r2SCAN run on HfSrGe2O7 (#5) finished: B/G = 2.22, v_l = 5.85 km/s, shear-wave speed c_s = 3.10 km/s, average acoustic velocity = 3.47 km/s, Debye temperature (Θ_D) = 431 K, minimum lattice thermal conductivity = 1.2 W/mK
r2SCAN run on Tm2ReC2 (Pnma) (remark: metallic, and in good metals electrons carry most of the heat) finished: B/G = 1.61, v_l = 4.71 km/s, shear-wave speed c_s = 2.75 km/s, average acoustic velocity = 3.05 km/s, Debye temperature (Θ_D) = 362 K, minimum lattice thermal conductivity = 0.90 W/mK
r2SCAN run on V2CuAl (P21/m) (remark: metallic, and in good metals electrons carry most of the heat) finished: B/G = 2.68, v_l = 6.31 km/s, shear-wave speed c_s = 3.15 km/s, average acoustic velocity = 3.53 km/s, Debye temperature (Θ_D) = 445 K, minimum lattice thermal conductivity = 1.3 W/mK
r2SCAN run on AlLaCa2N (#123) (remark: metallic, and in good metals electrons carry most of the heat) finished: B/G = 1.56, v_l = 5.57 km/s, shear-wave speed c_s = 3.27 km/s, average acoustic velocity = 3.63 km/s, Debye temperature (Θ_D) = 372 K, minimum lattice thermal conductivity = 0.80 W/mK
r2SCAN run on YCu6Ge2 (P4/mmm) (remark: metallic, and in good metals electrons carry most of the heat) finished: B/G = 2.50, v_l = 4.91 km/s, shear-wave speed c_s = 2.51 km/s, average acoustic velocity = 2.81 km/s, Debye temperature (Θ_D) = 343 K, minimum lattice thermal conductivity = 0.93 W/mK
r2SCAN run on Zn2Cu2Ca3Si4 (#71) (remark: metallic, and in good metals electrons carry most of the heat) finished: B/G = 1.59, v_l = 5.93 km/s, shear-wave speed c_s = 3.46 km/s, average acoustic velocity = 3.84 km/s, Debye temperature (Θ_D) = 430 K, minimum lattice thermal conductivity = 1.0 W/mK
r2SCAN run on CuCaSrGe3 (#69) (remark: metallic, and in good metals electrons carry most of the heat) finished: B/G = 1.34, v_l = 4.94 km/s, shear-wave speed c_s = 3.02 km/s, average acoustic velocity = 3.34 km/s, Debye temperature (Θ_D) = 351 K, minimum lattice thermal conductivity = 0.76 W/mK
r2SCAN run on Y4AuAl3 (P4/mmm) (remark: metallic, and in good metals electrons carry most of the heat) finished: B/G = 2.05, v_l = 4.58 km/s, shear-wave speed c_s = 2.49 km/s, average acoustic velocity = 2.78 km/s, Debye temperature (Θ_D) = 289 K, minimum lattice thermal conductivity = 0.65 W/mK
r2SCAN run on AuAg2Sb (#123) (remark: metallic, and in good metals electrons carry most of the heat) finished: B/G = 5.90, v_l = 3.23 km/s, shear-wave speed c_s = 1.20 km/s, average acoustic velocity = 1.36 km/s, Debye temperature (Θ_D) = 151 K, minimum lattice thermal conductivity = 0.44 W/mK
r2SCAN run on V2ZnSrO7 (#14) finished: B/G = 2.32, v_l = 5.70 km/s, shear-wave speed c_s = 2.98 km/s, average acoustic velocity = 3.34 km/s, Debye temperature (Θ_D) = 418 K, minimum lattice thermal conductivity = 1.2 W/mK
r2SCAN+U run on Ca2CoTaO6 (P21/m) finished: B/G = 1.91, v_l = 7.00 km/s, shear-wave speed c_s = 3.89 km/s, average acoustic velocity = 4.34 km/s, Debye temperature (Θ_D) = 570 K, minimum lattice thermal conductivity = 1.6 W/mK
r2SCAN run on Gd2S3-type scandium(III) oxide finished: B/G = 2.22, v_l = 8.09 km/s, shear-wave speed c_s = 4.29 km/s, average acoustic velocity = 4.79 km/s, Debye temperature (Θ_D) = 656 K, minimum lattice thermal conductivity = 2.0 W/mK [lab value: Sc2O3 (Ia-3): longitudinal speed of sound 8.8 km/s (at room temperature, by ultrasonic pulse-echo, on a polycrystal), transverse speed of sound 4.801 km/s (polycrystal, 99.8% dense, ultrasonic pulse-echo)]
r2SCAN+rVV10 run on Sr3SbAs2 (P-62m) finished: B/G = 1.74, v_l = 4.00 km/s, shear-wave speed c_s = 2.28 km/s, average acoustic velocity = 2.54 km/s, Debye temperature (Θ_D) = 236 K, minimum lattice thermal conductivity = 0.47 W/mK
r2SCAN run on Zn5AgCa6 (#65) (remark: metallic, and in good metals electrons carry most of the heat) finished: B/G = 1.55, v_l = 4.28 km/s, shear-wave speed c_s = 2.52 km/s, average acoustic velocity = 2.79 km/s, Debye temperature (Θ_D) = 286 K, minimum lattice thermal conductivity = 0.61 W/mK
r2SCAN run on CsGa3Se2O6F6 (#186) finished: B/G = 1.47, v_l = 4.12 km/s, shear-wave speed c_s = 2.46 km/s, average acoustic velocity = 2.72 km/s, Debye temperature (Θ_D) = 330 K, minimum lattice thermal conductivity = 0.83 W/mK
r2SCAN run on BaAg(SO4)2 (P-1) finished: B/G = 2.19, v_l = 4.32 km/s, shear-wave speed c_s = 2.30 km/s, average acoustic velocity = 2.57 km/s, Debye temperature (Θ_D) = 320 K, minimum lattice thermal conductivity = 0.87 W/mK